First-principles data

## ordered In0.5Ga0.5Sb [P3m1]
PBE results
a: 4.531 Å
lattice parameter c: 7.479 Å
ρ_calc: 5.345 g/cc
mean NN distance: 2.744 Å
min. internuclear distance: 2.703 Å

## HfZrNbN3 [Imm2]
PBEsol results
a: 3.166 Å
b-axis lattice constant: 4.460 Å
lattice parameter c: 9.535 Å
ρ_calc: 9.981 g/cc
mean NN distance: 2.215 Å
min. internuclear distance: 2.191 Å

## In3GaSe3S [P3m1], Zn substituting for Ga, substitution level 1/4
PBE+D3(BJ) results
a: 3.936 Å
lattice parameter c: 15.96 Å
average bond length at the dopant site (4 nearest neighbors): 2.515 Å
change in average atomic volume: -1.052 %

## Hf4ZrCN4 [R3m], As substituting for N (site 4 of 4), 25% As doping
PBE results
a: 3.315 Å
lattice parameter c: 42.23 Å
average bond length at the dopant site (6 nearest neighbors): 2.731 Å
change in average atomic volume: 12.16 %

## Hf3ZrSe7Te, sheet
PBEsol results
a: 3.726 Å
b-axis lattice constant: 12.96 Å
mean NN distance: 2.671 Å
thickness d from the bottommost to the topmost atom: 3.490 Å
average distance from Hf to its 6 nearest neighbors: 2.671 Å

## Hf3NbO8 [Pmm2]
PBEsol results
a: 3.551 Å
b-axis lattice constant: 7.088 Å
lattice parameter c: 5.089 Å

## ordered Ge0.125Si0.875 [Pmm2], Ga substituting for Ge, substitution level 1/4
PBEsol results
a: 3.859 Å
b-axis lattice constant: 7.720 Å
lattice parameter c: 5.465 Å
average bond length at the dopant site (4 nearest neighbors): 2.381 Å
change in average atomic volume: 0.043 %

## cobalt sulfoantimonide (CoSbS) [P213], Cl substituting for S, substitution level 1/16
PBEsol results
a: 5.766 Å
average bond length at the dopant site (4 nearest neighbors): 2.439 Å
change in average atomic volume: 0.516 %

## α-gallium sesquioxide
PBEsol results
a: 5.006 Å
lattice parameter c: 13.46 Å
ρ_calc: 6.395 g/cc
mean NN distance: 1.932 Å
min. internuclear distance: 1.932 Å
measured: a = 4.982, c = 13.439 Å (corundum), density 6.44 g/cm³ (α, X-ray density)

## Hf2Zr2N3 [R3m], at a (0001) biaxial strain of -0.8%, indices referred to the ordered structure's axes
PBE results
a: 3.195 Å
lattice parameter c: 32.11 Å

## ordered AlP0.4As0.6 [R3m]
PBEsol results
a: 3.961 Å
lattice parameter c: 48.48 Å

## ordered Ta0.5Nb0.5N [P-3m1]
PBE results
a: 2.929 Å
lattice parameter c: 5.883 Å
ρ_calc: 11.47 g/cc
mean NN distance: 2.232 Å
min. internuclear distance: 2.222 Å

## Al2AsSb [Pmn21], P substituting for As, 1 in 8
PBEsol results
a: 4.177 Å
b-axis lattice constant: 8.372 Å
lattice parameter c: 5.891 Å
average bond length at the dopant site (4 nearest neighbors): 2.410 Å
change in average atomic volume: -0.729 %

## willemite-II trisilicon tetranitride, Ge substituting for Si, substitution level 1/12
PBE results
a: 6.520 Å
average bond length at the dopant site (4 nearest neighbors): 1.857 Å
change in average atomic volume: 1.467 %

## In2Ga2Se3Te [P3m1], Bi substituting for Te, 1 in 4
PBE+D3(BJ) results
a: 3.936 Å
lattice parameter c: 16.78 Å
average bond length at the dopant site (3 nearest neighbors): 2.917 Å
change in average atomic volume: -0.270 %

## Zn5HgSe2Te4 [P3m1], Sb substituting for Te (site 3 of 4), 25% Sb doping
PBE results
a: 4.244 Å
lattice parameter c: 21.66 Å
average bond length at the dopant site (4 nearest neighbors): 2.669 Å
change in average atomic volume: -1.281 %

## HfZrS2Se2, two-dimensional structure
PBEsol results
a: 3.663 Å
b-axis lattice constant: 6.348 Å
mean NN distance: 2.580 Å
thickness d from the bottommost to the topmost atom: 3.239 Å
average distance from Se to its 3 nearest neighbors: 2.664 Å

## TaWSe2Te2 [P3m1], I substituting for Te (next to 3 W), 12.5% I doping
rev-vdW-DF2 results
a: 3.499 Å
lattice parameter c: 13.35 Å
average bond length at the dopant site (3 nearest neighbors): 2.765 Å
change in average atomic volume: -1.164 %

## indium monoarsenide (InAs) [I-4m2], S substituting for As, -1% equibiaxial strain parallel to (001), S doping level 12.5%
PBE results
a: 4.322 Å
lattice parameter c: 6.313 Å
average bond length at the dopant site (4 nearest neighbors): 2.704 Å
change in average atomic volume: 0.641 %

## 6H-carborundum [P63mc]
PBE results
a: 3.101 Å
lattice parameter c: 15.22 Å
measured: a = 3.081, c = 15.079 Å (6H, 300 K)

## Sn2S3Se [Imm2]
PBEsol results
a: 7.370 Å
b-axis lattice constant: 7.475 Å
lattice parameter c: 10.45 Å

## L12 Ni3Fe
PBE results
a: 3.541 Å
ρ_calc: 8.671 g/cc
mean NN distance: 2.504 Å
min. internuclear distance: 2.504 Å
measured: a = 3.555 Å (L1_2)

## LiGaAsI [R3m]
PBE results
a: 4.139 Å
lattice parameter c: 22.44 Å

## TiNbAl6 [P4/mmm]
r2SCAN results
a: 3.822 Å
lattice parameter c: 8.585 Å

## ZrTa2Nb3N6 [Amm2]
PBE results
a: 5.568 Å
b-axis lattice constant: 3.010 Å
lattice parameter c: 15.65 Å

## tetragonal barium dioxide [I4/mmm]
r2SCAN results
a: 3.809 Å
lattice parameter c: 6.858 Å
ρ_calc: 5.651 g/cc
mean NN distance: 1.889 Å
min. internuclear distance: 1.492 Å
measured: a = 3.811, c = 6.822 Å (diffraction), density 5.43 g/cm³ (tetragonal)

## dicalcium stannate (Ca2SnO4) [Pbam]
PBEsol results
a: 5.739 Å
b-axis lattice constant: 9.678 Å
lattice parameter c: 3.270 Å
ρ_calc: 4.807 g/cc
mean NN distance: 2.158 Å
min. internuclear distance: 2.038 Å
measured: a = 5.75, b = 9.699, c = 3.266 Å (orthorhombic Pb2PtO4-type, powder XRD, on the paper's own axes)

## Al2NP [R3m]
LDA results
a: 3.421 Å
lattice parameter c: 17.31 Å
ρ_calc: 2.809 g/cc
mean NN distance: 2.012 Å
average distance between each Al atom and its closest neighbour: 1.963 Å

## wurtzite H4NF, C substituting for N, substitution level 1/6
r2SCAN results
a: 4.622 Å
lattice parameter c: 7.012 Å
average bond length at the dopant site (4 nearest neighbors): 1.241 Å
change in average atomic volume: 7.915 %

## ScIn2AlO6 [P-6m2]
r2SCAN results
a: 3.362 Å
lattice parameter c: 12.12 Å

## 2H-silver gallate, N substituting for O, 25% N doping
PBE results
a: 3.045 Å
lattice parameter c: 12.51 Å
average bond length at the dopant site (4 nearest neighbors): 2.047 Å
change in average atomic volume: 0.278 %

## WMoS2Se2 [P3m1], I substituting for Se (site 1 of 4), 1 in 12
PBE+D3(BJ) results
a: 3.214 Å
lattice parameter c: 25.12 Å
average bond length at the dopant site (3 nearest neighbors): 2.751 Å
change in average atomic volume: 1.035 %